Simulation summary

[GGA-PBE] cubic TiC: E_form = -0.88 eV/atom [observed: formation enthalpy = -184.5 kJ/mol (298.15 K)]
[GGA-PBEsol] cubic Al1 Cu2 Ni1 (F4̄3m, no. 216): density of states within about 0.2 eV of the Fermi energy = 0.395 states/eV per atom, ⟨v_F⟩ = 8.196 10⁵ m/s, G_Hill = 41.10 GPa, isotropic Young's modulus in the Voigt–Reuss–Hill (VRH) scheme = 114.0 GPa, elastic constant C11 = 172.2 GPa, elastic constant C12 = 167.2 GPa
[PET-OMAD-S (machine-learned potential)] B3 BeS, uniaxially strained by +3% along [111], zero transverse strain (remark: without LO-TO splitting): maximum zone-center phonon frequency (no LO-TO splitting) = 558 1/cm
[GGA-PBEsol] hexagonal Al3 Ir1 (P6₃/mmc, no. 194), -1.5% isotropic strain within the (0001) plane: average volume per atom = 14.9 Å^3/atom
[PET-MAD-S 1.6+D3(BJ) (machine-learned potential)] wurtzite SiC: average volume per atom = 10.3 Å^3/atom [observed: volume = 10.34 Å³/atom (diffraction)]
[SevenNet-l3i5 (machine-learned potential)] rock-salt HfB (Fm-3m): average volume per atom = 14.1 Å^3/atom
[PET-OMAD-S (machine-learned potential)] SiGe (P-6m2): bulk elastic modulus = 75 GPa
[GGA-PBE] baddeleyite-type TiO₂ (P2₁/c, no. 14): calculated lowest direct bandgap = 2.395 eV [observed: TiO2 (anatase, I41/amd): smallest direct gap = 3.98 eV (experiment quoted from earlier work)]
[GGA-PBEsol] alpha-GeTe (R3m), -1.6% biaxial strain in the (0001) plane: elastic constant C33 = 56.24 GPa, elastic constant C44 = 48.50 GPa, strain energy E_s = 4.418 meV per atom, average in-plane stress (σ_xx + σ_yy)/2 (tensile > 0) = -1.703 GPa, ν (Hill average) = 0.192, polycrystalline P-wave velocity = 3.825 km/s [observed: unstrained GeTe (R3m): longitudinal speed of sound = 3.3 km/s (polycrystal, resonant ultrasound spectroscopy); unstrained GeTe (rhombohedral, R3m): Poisson's ratio = 0.25 (ceramic, 300 K, derived from ultrasonic sound velocities)]
[DFT-LDA] beta-SrCN₂: average volume per atom = 16.2 Å^3/atom [observed: volume = 17.12 Å³/atom (293 K, diffraction)]
[WC] Pt: density of states within about 0.2 eV of the Fermi energy = 1.761 states/eV per atom, ⟨v_F⟩ = 4.384 10⁵ m/s, direction-averaged ω_p = 8.886 eV, orientationally averaged ρλ figure of merit = 3.461 10⁻¹⁶ Ω m² [observed: plasma energy = 5.1 eV]
[WC] α-Ta₂C (P3̄m1, no. 164), -2.4% isotropic strain within the (0001) plane: density of states within about 0.2 eV of the Fermi energy = 0.223 states/eV per atom